First-principles data

NiIBr, free-standing 2D crystal, isotropic in-plane strain of +4% by PBEsol => mean nearest-neighbour distance 2.625 Å, thickness between the outermost atoms 2.748 Å, shortest bond length from I to its first coordination sphere 2.677 Å, d$_{max}$ from I to its first coordination shell 2.677 Å
HfTaSi [Pnma] by MACE-MPA-0 (machine-learned potential) => arithmetic mean of the Voigt and Reuss shear moduli 100.7 GPa, VRH-averaged elastic modulus E 255.3 GPa, Poisson's ratio (Hill) 0.267, polycrystalline longitudinal sound velocity 5.080 km/s, transverse wave speed c$_T$ in a polycrystalline solid 2.863 km/s, elastic Debye temperature θ$_D$ 365.6 K
Sr-Cd compound Sr$_3$Cd [Fm$\bar{3}$m] by PET-OMAD-S (machine-learned potential) => formation energy from the elements -0.03 eV atom⁻¹
barium cadmium mercury telluride (Ba$_2$CdHgTe$_4$) [Pmn2$_1$] by PBEsol => reciprocal of the direction-averaged inverse hole effective mass 0.298 m_0
rocksalt CdTe [Fm$\bar{3}$m] by vdW-DF-cx => cell volume per atom 27.6 A^3/atom [expt.: CdTe (F-43m): volume 34.01 Å³/atom (diffraction)]
indium gallium antimonide (InGa$_3$Sb$_4$) [Pm] by PBE => cell volume per atom 31.6 A^3/atom
molybdenum chromium germanide (MoCr$_2$Ge$_6$) [C222] by r2SCAN (remark: doubtful: it includes the strain energy of another functional's geometry) => formation energy from the elements 0.17 eV atom⁻¹
K$_2$BiCPO$_7$ [P2$_1$/m], under uniaxial strain of +4.5% in the [100] direction by PET-MAD-S 1.6 (machine-learned potential) => strain energy 3.768 meV per atom, axial stress under uniaxial loading (tensile positive) 1.636 GPa
tin silicide (SnSi$_3$) [P$\bar{4}$m2], [001], [100] shear strain component = +3.6% by LDA (remark: doubtful: the gap is so narrow that the bands may be crossed or inverted) => theoretical electronic band gap 0.02 eV
chalcopyrite ZnGeAs$_2$, under uniaxial strain of -3% in the [001] direction by CHGNet 0.3.0 (machine-learned potential) => lowest ω$_{opt}$(Γ) (< 0 if imaginary) -38.24 cm^-1
GeSi$_3$O$_8$ [C2], (001) in-plane biaxial strain of -1% by HSE06@PBE => theoretical minimum vertical band gap 6.853 eV
tantalum niobium nitride (TaNb$_2$N$_3$) [P2/m] by r2SCAN => formation energy from the elements -1.08 eV atom⁻¹
CuCo$_2$O$_2$S$_2$ [Imma] by LAK => theoretical electronic band gap 0.00 eV
B$_2$NP [P$\bar{3}$m1] by rVV10 => average DOS within approximately ±0.2 eV of the Fermi level 0.098 states/eV per atom
Ge$_2$Al$_2$Se$_5$ [P$\bar{3}$m1] by LDA => lowest ω$_{opt}$(Γ) (< 0 if imaginary) -38.58 cm^-1
W2ZnAl [P4/mmm] by PW91 => average DOS within approximately ±0.2 eV of the Fermi level 0.651 states/eV per atom, mean Fermi velocity ⟨v$_F$⟩ 5.443 10⁵ m/s